Simulation summary

cubic antiperovskite Sr$_{3}$NBi by r2SCAN+SOC → shear modulus (VRH average) 39.73 GPa, isotropic Young's modulus in the Voigt–Reuss–Hill (VRH) scheme 93.13 GPa, elastic stiffness coefficient c$_{11}$ 101.4 GPa, elastic stiffness coefficient c$_{12}$ 20.27 GPa, elastic stiffness coefficient c$_{44}$ 39.18 GPa
Na$_{2}$Zn$_{2}$CSe in P4mm, #99 by PET-OMat-S (machine-learned potential) → shear modulus (VRH average) 13.16 GPa, isotropic Young's modulus in the Voigt–Reuss–Hill (VRH) scheme 35.77 GPa, elastic stiffness coefficient c$_{11}$ 90.64 GPa, elastic stiffness coefficient c$_{12}$ 48.41 GPa, elastic stiffness coefficient c$_{13}$ 11.57 GPa, elastic stiffness coefficient c$_{33}$ 70.17 GPa
NaAgSe in P4/nmm by DFT-PBE → shear modulus (VRH average) 16.44 GPa, isotropic Young's modulus in the Voigt–Reuss–Hill (VRH) scheme 42.85 GPa, elastic stiffness coefficient c$_{11}$ 61.34 GPa, elastic stiffness coefficient c$_{12}$ 17.85 GPa, elastic stiffness coefficient c$_{13}$ 27.60 GPa
Ag by CHGNet 0.3.0 (machine-learned potential) → shear modulus (VRH average) 16.84 GPa, isotropic Young's modulus in the Voigt–Reuss–Hill (VRH) scheme 46.96 GPa, elastic stiffness coefficient c$_{11}$ 87.56 GPa, elastic stiffness coefficient c$_{12}$ 66.97 GPa, elastic stiffness coefficient c$_{44}$ 23.42 GPa, polycrystalline Poisson's ratio ν (Hill average) 0.394 [lab value: shear modulus 29 GPa (polycrystal, cast block, average over directions, torsion), Young's modulus 75.8 GPa (fcc, average), C11 124 GPa (single crystal, 300 K), C12 97.3 GPa, C44 43.7 GPa (single crystal), Poisson's ratio 0.367 (293 K, isotropic aggregate)]
SnSi$_{2}$ in I-4m2, #119 by GFN1-xTB (tight binding) → shear modulus (VRH average) 29.48 GPa, isotropic Young's modulus in the Voigt–Reuss–Hill (VRH) scheme 78.13 GPa, elastic stiffness coefficient c$_{11}$ 118.8 GPa, elastic stiffness coefficient c$_{12}$ 41.38 GPa, elastic stiffness coefficient c$_{13}$ 60.80 GPa, elastic stiffness coefficient c$_{33}$ 107.1 GPa
TlAlPAs in P3m1, #156 by PET-OMat-S (machine-learned potential) → shear modulus (VRH average) 27.17 GPa, isotropic Young's modulus in the Voigt–Reuss–Hill (VRH) scheme 70.11 GPa, elastic stiffness coefficient c$_{11}$ 90.99 GPa, elastic stiffness coefficient c$_{12}$ 41.23 GPa, elastic stiffness coefficient c$_{13}$ 30.81 GPa, elastic stiffness coefficient c$_{33}$ 114.1 GPa
Al by EAM (force field) → shear modulus (VRH average) 29.43 GPa, isotropic Young's modulus in the Voigt–Reuss–Hill (VRH) scheme 78.43 GPa, energy per atom referenced to the P63/mmc structure -16.14 meV atom⁻¹, polycrystalline Poisson's ratio ν (Hill average) 0.333, polycrystalline P-wave velocity 6.593 km s⁻¹, polycrystalline transverse sound velocity 3.303 km s⁻¹ [lab value: shear modulus 27 GPa (99.5% pure), Young's modulus 70.6 GPa (99.5% purity), Poisson's ratio 0.34 (pure, soft), longitudinal speed of sound 6.26 km/s (polycrystal, 293 K), transverse speed of sound 3.04 km/s (polycrystal, 295 K)]
BaSnPCl in R3m, #160 by PET-OMat-S (machine-learned potential) → shear modulus (VRH average) 6.82 GPa, isotropic Young's modulus in the Voigt–Reuss–Hill (VRH) scheme 16.88 GPa, elastic stiffness coefficient c$_{11}$ 43.09 GPa, elastic stiffness coefficient c$_{12}$ 17.68 GPa, elastic stiffness coefficient c$_{13}$ 2.25 GPa, elastic stiffness coefficient c$_{33}$ 6.76 GPa
Ca$_{2}$AuGaO$_{4}$ in P4/mmm, #123 by MACE-MPA-0 (machine-learned potential) → shear modulus (VRH average) 33.38 GPa, isotropic Young's modulus in the Voigt–Reuss–Hill (VRH) scheme 89.90 GPa, elastic stiffness coefficient c$_{11}$ 214.4 GPa, elastic stiffness coefficient c$_{12}$ 158.0 GPa, elastic stiffness coefficient c$_{13}$ 16.79 GPa, elastic stiffness coefficient c$_{33}$ 143.6 GPa
Cu$_{2}$TaCo$_{3}$ in Cm, #8 by PET-OMat-S (machine-learned potential) → shear modulus (VRH average) 62.90 GPa, isotropic Young's modulus in the Voigt–Reuss–Hill (VRH) scheme 167.9 GPa, polycrystalline Poisson's ratio ν (Hill average) 0.335, polycrystalline P-wave velocity 4.821 km s⁻¹, polycrystalline transverse sound velocity 2.401 km s⁻¹, elastic-constant Debye temperature T$_{D}$ 347.5 K
Cs2SnI6 in Fm-3m by DFT (LDA) (remark: doubtful) → shear modulus (VRH average) 5.19 GPa, isotropic Young's modulus in the Voigt–Reuss–Hill (VRH) scheme 14.13 GPa, elastic stiffness coefficient c$_{11}$ 18.98 GPa, elastic stiffness coefficient c$_{12}$ 16.02 GPa, elastic stiffness coefficient c$_{44}$ 11.17 GPa, polycrystalline Poisson's ratio ν (Hill average) 0.361
BaSrNb2O6 in P4/mmm by MACE-MPA-0 (machine-learned potential) → shear modulus (VRH average) 71.75 GPa, isotropic Young's modulus in the Voigt–Reuss–Hill (VRH) scheme 187.6 GPa, polycrystalline Poisson's ratio ν (Hill average) 0.308, polycrystalline P-wave velocity 6.537 km s⁻¹, polycrystalline transverse sound velocity 3.446 km s⁻¹, elastic-constant Debye temperature T$_{D}$ 476.8 K